DFT results

PBEsol gives ZnCoFe [P3m1, #156] a magnetic moment per atom of 1.1 μB per atom.
WC gives YMn2O6 [P-31m] a magnetic moment per atom of 0.6 μB per atom.
PBE0-1/3 predicts that NiLaBaSbO6 [Cm, #8] has a magnetic moment per atom of 0.2 μB per atom.
r2SCAN+SOC gives TaFeSr2O6 [P4/mmm, #123] a magnetic moment per atom of 0.5 μB per atom.
WC predicts that Ni3PdPtCo5 [Amm2, #38] has a magnetic moment per atom of 1.1 μB per atom.
WC gives MnAs2O6 [P-31m] (spins up-up-down) a magnetic moment per atom of 0.2 μB per atom.
PBEsol predicts that HMnOI [Pmc2_1, #26] (-2% biaxial strain in the (010) plane) has a magnetic moment per atom of 0.0 μB per atom.
r2SCAN+rVV10 predicts that C6H16CoN10O8 [P-1] (+3.6% biaxial strain in the (001) plane, other dimensions held) has a magnetic moment per atom of 0.1 μB per atom.
Experimentally, RuBaO3 (Pm-3m) has a saturation moment per atom of 0.16 μB (3C cubic perovskite). vdW-DF-C09 predicts that cubic RuBaO3 has a magnetic moment per atom of 0.3 μB per atom.
PBEsol+SOC predicts that Ti2Mn2CSi2 [I4/mmm, #139] has a magnetic moment per atom of 0.3 μB per atom.
r2SCAN gives PuGa [I4/mmm] (remark: doubtful: it relaxed to a cell whose proportions differ from the given one's by over 8%) a magnetic moment per atom of 2.7 μB per atom.
r2SCAN gives Ir7Mn [I4/mmm, #139] a magnetic moment per atom of 0.0 μB per atom.
vdW-DF-cx predicts that CoFe5Si2 [P-4m2, #115] has a magnetic moment per atom of 1.1 μB per atom.
r2SCAN predicts that VNi2AuS4 [P-42m, #111] (on the lattice of AgNi2VS4) has a magnetic moment per atom of 0.2 μB per atom.
r2SCAN predicts that VSe [P6_3/mmc, #194] (+1% biaxial strain in the (0001) plane) (remark: not the ground state) has a magnetic moment per atom of 1.5 μB per atom.
M08-SO gives C14H24N2NiO15P4 [C2/c] (at 1.5 GPa) a magnetic moment per atom of 0.0 μB per atom.
SOGGA11 predicts that BiGdSO2 [Cm, #8] has a magnetic moment per atom of 1.4 μB per atom.
Measurements on Fe0.5Ni0.5 (alloy, Fm-3m) find a saturation moment per atom of 1.56 μB (single crystal, 300 K, disordered, volume magnetization). LAK gives L10 NiFe [P4/mmm] (remark: not the ground state; doubtful: it relaxed to a cell whose proportions differ from the given one's by over 8%) a magnetic moment per atom of 0.0 μB per atom.
r2SCAN+rVV10 gives Cu5Pt4Co3 [P3m1, #156] (on the lattice of Co3Ag4Cu5) a magnetic moment per atom of 0.5 μB per atom.
PBEsol predicts that Ca2IrPtO6 [P-3m1] (on the lattice of Ba2IrPtO6) has a magnetic moment per atom of 0.0 μB per atom.
PBEsol+SOC gives Ce3GeN [Pm-3m, #221] a magnetic moment per atom of 0.3 μB per atom.
r2SCAN gives UNCl [P4/nmm, #129] (+2% uniaxial strain along [001]) a magnetic moment per atom of 0.7 μB per atom.
PBEsol predicts that TbNaO2 [R-3m, #166] has a magnetic moment per atom of 1.5 μB per atom.
HSE12s predicts that NiCuRb2Cl6 [P-3m1, #164] has a magnetic moment per atom of 0.3 μB per atom.